DFT results

UGaGe (Cc) by DFT (r2SCAN) → atomic volume 21.5 Å3/atom
HfPaS<sub>4</sub> (C2/m, no. 12) by r²SCAN+rVV10 → atomic volume 24.8 Å3/atom
ScYCaO<sub>4</sub> (Imma, no. 74) by DFT (PBE) → atomic volume 14.8 Å3/atom
Cu<sub>3</sub>I<sub>4</sub> (P-43m, no. 215) by r²SCAN+D3 → atomic volume 29.2 Å3/atom
SmIn6Ge (Pmma) by DFT (r2SCAN) → atomic volume 25.5 Å3/atom
CdAgF₄ (P2₁/c, No. 14) by DFT (r2SCAN) → atomic volume 15.0 Å3/atom
K3Fe8F24 (C2) by r²SCAN+U+rVV10 → atomic volume 15.7 Å3/atom
AlCuKF<sub>6</sub> (P4mm, no. 99) by DFT (r2SCAN) → atomic volume 13.2 Å3/atom
V<sub>4</sub>Li<sub>5</sub>O<sub>9</sub> (Cm, no. 8) by r²SCAN+U → atomic volume 8.6 Å3/atom
A15 PbNb<sub>3</sub> by DFT (PBE) → atomic volume 19.4 Å3/atom [experiment: volume 18.96 Å³/atom (diffraction)]
Ir<sub>3</sub>SrSi<sub>2</sub> (P6/mmm, no. 191) by DFT (r2SCAN) → atomic volume 16.8 Å3/atom
PdAg<sub>2</sub>O<sub>2</sub> (Immm, no. 71) by DFT (r2SCAN) → atomic volume 13.6 Å3/atom [experiment: volume 13.56 Å³/atom (diffraction)]
NiNdSb (P6<sub>3</sub>/mmc, no. 194) by DFT (PBE) → atomic volume 22.9 Å3/atom
spinel Fe<sub>2</sub>GeO<sub>4</sub> by DFT (PBE) → atomic volume 10.8 Å3/atom [experiment: volume 10.63 Å³/atom (diffraction)]
Mg<sub>7</sub>CaTe<sub>16</sub>O<sub>40</sub> (P222, no. 16) by HSEsol → atomic volume 14.7 Å3/atom
PbNaF<sub>3</sub> (Cmcm, no. 63) by r²SCAN+rVV10 → atomic volume 14.6 Å3/atom
AlAgS<sub>2</sub> (P3m1, no. 156) by hybrid DFT (HSE06) → atomic volume 18.4 Å3/atom [experiment: volume 18.14 Å³/atom (diffraction)]
BaB<sub>2</sub>O<sub>4</sub> (C2/c, no. 15) by r²SCAN+rVV10 → atomic volume 13.8 Å3/atom [experiment: BaB2O4 (R3c): volume 13.84 Å³/atom (123 K, diffraction)]
BePtHf (Pnma, no. 62) by DFT (r2SCAN) → atomic volume 14.8 Å3/atom
ZnRh (Pm-3m, no. 221) by r²SCAN+rVV10 → atomic volume 13.2 Å3/atom
Mg2CdP2 (P-3m1) by DFT (r2SCAN) → atomic volume 20.0 Å3/atom
SnZrFe<sub>2</sub> (Fm-3m, no. 225) by DFT (PBE) → atomic volume 15.2 Å3/atom
NiAgF<sub>4</sub> (P2/c, no. 13) by r²SCAN+U → atomic volume 12.8 Å3/atom
LiNa<sub>4</sub>SbO<sub>5</sub> (C2/m, no. 12) by DFT (r2SCAN) → atomic volume 12.1 Å3/atom